DFT-r2SCAN gives Ge1 Si1 (Imm2) a shear modulus (Hill average) of 63.30 GPa, a Young's modulus (Hill average) of 152.6 GPa, a Poisson's ratio (Hill average) of 0.205, a Vickers hardness (empirical estimate) of 9.558 GPa and a longitudinal speed of sound in a polycrystal of 6.609 km/s.
DFT-r2SCAN gives rocksalt LaP a shear modulus (Hill average) of 48.02 GPa, a Young's modulus (Hill average) of 119.1 GPa, an elastic constant C11 of 169.4 GPa, an elastic constant C12 of 30.02 GPa, an elastic constant C44 of 37.29 GPa and a Poisson's ratio (Hill average) of 0.240.
MACE-MPA-0 (machine-learned potential) gives B4 MgO a shear modulus (Hill average) of 49.89 GPa, a Young's modulus (Hill average) of 131.5 GPa, an elastic constant C11 of 204.2 GPa, an elastic constant C12 of 101.5 GPa, an elastic constant C13 of 88.68 GPa and an elastic constant C33 of 141.2 GPa. When MgO (Fm-3m) is measured, the shear modulus is 130.8 GPa and the Young's modulus is 310 GPa (ceramic, typical value).
PET-MAD-S 1.6 (machine-learned potential) predicts that Ag2 Cs2 Se4 Ti1 (P4₂/mcm) has a shear modulus (Hill average) of 13.36 GPa, a Young's modulus (Hill average) of 33.89 GPa, an elastic constant C11 of 49.34 GPa, an elastic constant C12 of 13.56 GPa, an elastic constant C13 of 15.07 GPa and an elastic constant C33 of 35.49 GPa.
MACE-MPA-0 (machine-learned potential) predicts that Cd2Cu3S3Se2 (R3m) has a shear modulus (Hill average) of 16.70 GPa, a Young's modulus (Hill average) of 45.65 GPa, an elastic constant C11 of 79.67 GPa, an elastic constant C12 of 48.28 GPa, an elastic constant C13 of 38.91 GPa and an elastic constant C33 of 104.4 GPa.
MACE-MPA-0 (machine-learned potential) predicts that In2GaAlS6 (R3) has a shear modulus (Hill average) of 16.92 GPa, a Young's modulus (Hill average) of 47.05 GPa, an elastic constant C11 of 118.7 GPa, an elastic constant C12 of 71.29 GPa, an elastic constant C13 of 39.34 GPa and an elastic constant C33 of 111.5 GPa.
DFT-r2SCAN predicts that pyrite-type IrO₂ has a shear modulus (Hill average) of 157.0 GPa, a Young's modulus (Hill average) of 406.0 GPa, an elastic constant C11 of 504.8 GPa, an elastic constant C12 of 237.4 GPa, an elastic constant C44 of 174.8 GPa and a Poisson's ratio (Hill average) of 0.293.
rigid-ion Morse (force field) gives Ba1 Ca1 O6 Sn2 (Fm3̄m) a shear modulus (Hill average) of 93.44 GPa, a Young's modulus (Hill average) of 233.6 GPa, an elastic constant C11 of 286.9 GPa, an elastic constant C12 of 90.37 GPa, an elastic constant C44 of 90.36 GPa and a Poisson's ratio (Hill average) of 0.250.
DFT-PBE predicts that Al4 P3 Sb1 (Amm2) has a shear modulus (Hill average) of 40.78 GPa, a Young's modulus (Hill average) of 102.7 GPa, a Poisson's ratio (Hill average) of 0.259, a Vickers hardness (empirical estimate) of 6.158 GPa and a longitudinal speed of sound in a polycrystal of 6.556 km/s.
PET-OMAD-S (machine-learned potential) predicts that P1 Ta1 (I4₁md) has a shear modulus (Hill average) of 108.6 GPa, a Young's modulus (Hill average) of 276.3 GPa, an elastic constant C11 of 337.8 GPa, an elastic constant C12 of 168.8 GPa, an elastic constant C13 of 138.0 GPa and an elastic constant C33 of 271.6 GPa.
PET-OMAD-S (machine-learned potential) predicts that PbGe (F-43m) (on the lattice of SnGe) has a shear modulus (Hill average) of 8.79 GPa, a Young's modulus (Hill average) of 25.25 GPa, an elastic constant C11 of 72.53 GPa, an elastic constant C12 of 63.03 GPa and an elastic constant C44 of 13.26 GPa.
DFT-r2SCAN predicts that cubic SrTiO₃ (at 4.5 GPa) has a shear modulus (Hill average) of 130.1 GPa, a Young's modulus (Hill average) of 323.2 GPa, an elastic constant C11 of 389.5 GPa, an elastic constant C12 of 118.5 GPa and an elastic constant C44 of 126.7 GPa. Measurements on SrTiO3 (Pm-3m) at ambient pressure find a shear modulus of 115 GPa and a Young's modulus of 285 GPa. Measurements on SrTiO3 (cubic perovskite, Pm-3m) at ambient pressure find a C44 of 124 GPa (298 K). Measurements on SrTiO3 (cubic, Pm-3m) at ambient pressure find a C11 of 316 GPa (single crystal, 298 K, adiabatic) and a C12 of 100.64 GPa (single crystal, 298 K).